* diplatinum silicide (Pt₂Si) in #139: r2SCAN+rVV10 energy of formation -0.75 eV/atom; vs experimental value: formation enthalpy = -0.64 eV/atom (298.15 K, calorimetry)